{"formula": "YInO3", "sg": "R32, no. 155", "xc": "r2SCAN+D3(BJ)", "remark": "without LO-TO splitting", "highest phonon wavenumber at q = 0 (without LO–TO splitting) [cm⁻¹]": 599, "experimental value": "YInO3 (P63cm): highest zone-centre phonon 611 cm⁻¹ (powder, 295 K, Raman)"}